Task: estimate the HISS result for VGeO4 (I-4) (-3% uniaxial strain along [001], other dimensions held).
Answer: magnetic moment 0.2 μB/atom

Task: estimate the DFT (r2SCAN) result for Ag1 La1 Mg4 (P4/mmm, #123).
Answer: wavenumber of the lowest-lying optical phonon at the Brillouin zone centre (negative if imaginary) 63.85 1/cm

Q: What does DFT (PBEsol) give for Mo2 Ni1 Rh3 (P6̄m2, #187)?
A: The crystallographic density D_x is 11.33 g/cm3, the nearest-neighbor distance averaged over all atoms is 2.624 Å, the unit-cell edge length a is 2.720 Å, the c-axis length is 12.79 Å and the mean distance d_avg of the 12 nearest atoms from the Rh site is 2.684 Å.

Task: estimate the r2SCAN+rVV10 result for Ni1 Ru1 W2 (P4/mmm, #123).
Answer: V/N 14 Å³ per atom

Q: What does hybrid DFT (HSE06) give for Nb1 O9 V1 W1 (P3m1, #156)?
A: The density of states N(E) averaged over approximately E_F ± 0.4 eV is 0.151 states/eV per atom, the spin polarization ratio near the Fermi energy is -99.26 % and the largest on-site spin moment is 0.594 μ_B.

Q: What does mBJ give for Al1 B1 N2 (R3m, #160)?
A: The conduction-band effective mass is 0.44 m₀.

Q: What does DFT (PBEsol) give for stannite Cu₂HgSnTe₄?
A: The stiffness matrix element C44 is 26.94 GPa, the Poisson's ratio (Voigt–Reuss–Hill average) is 0.334, the speed of sound (longitudinal, polycrystalline) is 3.385 km/s, the polycrystalline transverse sound velocity is 1.688 km/s and the θ_D from elastic constants is 182.5 K.

Q: What does DFT (r2SCAN) give for La3P2Se (Immm) (on the lattice of La3P2S)?
A: The nearest-neighbor distance averaged over all atoms is 2.966 Å and the mean distance d_avg of the 6 nearest atoms from the Se site is 3.052 Å.

Q: What does MACE-MPA-0 (machine-learned potential) give for Cd1 Cu2 Ge1 S2 Te2 (C2, #5)?
A: The bulk modulus B is 49 GPa.

Q: What does DFT (r2SCAN) give for K1 Li1 Te1 (Pnma, #62)?
A: The unit-cell edge length a is 8.403 Å, the cell length b is 4.939 Å, the c-axis length is 8.424 Å, the crystallographic density D_x is 3.299 g/cm3, the nearest-neighbor distance averaged over all atoms is 3.072 Å and the average distance d_avg from Te to the 4 nearest atoms is 2.947 Å.

Q: What does PBEsol+D3(BJ) give for Al1 In1 P2 (P3m1, #156) (+3% biaxial strain in the (0001) plane)?
A: The V/N is 24 Å³ per atom.

Task: estimate the MEAM (force field) result for Pt3 V1 (Pm3̄m, #221) (+1.5% uniaxial strain along [001]).
Answer: V/N 14 Å³ per atom
Measurements on unstrained Pt3 V1 (Pm-3m) find a volume of 14.49 Å³/atom (diffraction).

Q: What does PBEsol+DMFT give for Ba3NiO4 (R-3c) (+2.4% uniaxial strain along [11-20], other dimensions held)?
A: The maximum PM-phase persistent d-shell moment is 1.881 μ_B and the largest unscreened (instantaneous) d-shell local moment is 1.925 μ_B.

Task: estimate the hybrid DFT (HSE06) result for BaGa2Se4 (I4/m) (remark: doubtful: it includes the strain energy of another functional's geometry).
Answer: E_f -1.2 eV atom⁻¹

Q: What does DFT (r2SCAN) give for Ag1 Al2 Hf2 Ni3 (P4̄m2, #115)?
A: The crystallographic density D_x is 9.769 g/cm3, the nearest-neighbor distance averaged over all atoms is 2.644 Å, the unit-cell edge length a is 4.333 Å, the c-axis length is 6.291 Å and the mean distance d_avg of the 8 nearest atoms from the Ag site is 2.729 Å.

Q: What does r2SCAN+SOC give for Au1 Li4 (I4/mmm, #139)?
A: The V/N is 17 Å³ per atom.